{"formula": "Ti₃La₄O₁₂", "sg": "R-3", "case": "(11-20) biaxial strain, ε = -1.2%", "xc": "r²SCAN+rVV10+SOC", "cell volume per atom [Å3/atom]": 12.0, "measured": "unstrained Ti3La4O12 (R-3): volume 12.33 Å³/atom (diffraction)"}
{"formula": "chalcopyrite cadmium germanium arsenide", "case": "-3% [110] uniaxial strain", "xc": "DFT-r2SCAN", "cell volume per atom [Å3/atom]": 24.9}
{"formula": "ZnNiPtSc", "sg": "I-4m2", "xc": "SCAN+rVV10", "cell volume per atom [Å3/atom]": 14.2}
{"formula": "Pb₂CaBr₅Cl", "sg": "Cm", "xc": "DFT-r2SCAN", "cell volume per atom [Å3/atom]": 33.6}
{"formula": "InGa2P2As", "sg": "I-4m2", "xc": "PET-OMat-S (machine-learned potential)", "cell volume per atom [Å3/atom]": 23.6}
{"formula": "Zn₃HfLi₂", "sg": "P4/mmm", "xc": "PET-OMAD-S (machine-learned potential)", "cell volume per atom [Å3/atom]": 15.0}
{"formula": "Al₂AgZr", "sg": "P4/mmm", "xc": "PET-OMAD-S (machine-learned potential)", "cell volume per atom [Å3/atom]": 17.3}
{"formula": "Ni₂SrBaSi₂", "sg": "P4mm", "xc": "DFT-PBEsol", "cell volume per atom [Å3/atom]": 24.1}
{"formula": "Al2NP", "sg": "Pmn21", "case": "+2% biaxial strain in the (001) plane", "xc": "DFT-r2SCAN", "cell volume per atom [Å3/atom]": 15.0}
{"formula": "Mo₅V₃", "sg": "P4/mmm", "case": "pressurized to 12 GPa", "xc": "PET-OMat-S (machine-learned potential)", "cell volume per atom [Å3/atom]": 14.1}
{"formula": "TlAl₂Ir₃Mn₃Ta₃", "sg": "Imm2", "case": "(001) biaxial strain, ε = -0.75%", "xc": "DFT-PBEsol", "cell volume per atom [Å3/atom]": 14.3}
{"formula": "InN", "sg": "F-43m", "xc": "LAK", "cell volume per atom [Å3/atom]": 16.3, "measured": "InN (P63mc): volume 15.39 Å³/atom (diffraction)"}
{"formula": "Co₄RhTi", "sg": "F-43m", "xc": "DFT-PBEsol", "cell volume per atom [Å3/atom]": 11.8}
{"formula": "CdZn3Se4", "sg": "R3m", "case": "-1.2% biaxial strain in the (11-20) plane", "xc": "Stillinger-Weber (force field)", "cell volume per atom [Å3/atom]": 23.6}
{"formula": "Al₂CuNaO₄", "sg": "R-3m", "case": "1/1 superlattice", "xc": "DFT-PBEsol", "cell volume per atom [Å3/atom]": 9.3}
{"formula": "Cd₄Be₂SeTe₅", "sg": "P3m1", "xc": "DFT-PBEsol", "cell volume per atom [Å3/atom]": 29.0}
{"formula": "AuRhHf₂", "sg": "P4/mmm", "xc": "DFT-PBEsol", "cell volume per atom [Å3/atom]": 17.9}
{"formula": "PtPdZnSi₂", "sg": "C2", "xc": "DFT-r2SCAN", "cell volume per atom [Å3/atom]": 16.0}
{"formula": "Ag₂Au", "sg": "C2/m", "xc": "DFT-HSE06", "cell volume per atom [Å3/atom]": 17.6}
{"formula": "Ga3AlP3As", "sg": "Amm2", "xc": "DFT-r2SCAN", "cell volume per atom [Å3/atom]": 20.9}
{"formula": "Ga2Al3N5", "sg": "Imm2", "xc": "DFT-r2SCAN", "cell volume per atom [Å3/atom]": 10.8}
{"formula": "Al₃GaBAs₅", "sg": "R3m", "case": "(0001) biaxial strain, ε = -2.25%", "xc": "GFN1-xTB (tight binding)", "cell volume per atom [Å3/atom]": 19.8}
{"formula": "PbSn₂Si", "sg": "P3m1", "case": "pressurized to 1.5 GPa", "xc": "DFT-PBEsol", "cell volume per atom [Å3/atom]": 31.1}
{"formula": "In₃Cu₂La", "sg": "P6/mmm", "xc": "SG4", "cell volume per atom [Å3/atom]": 20.8}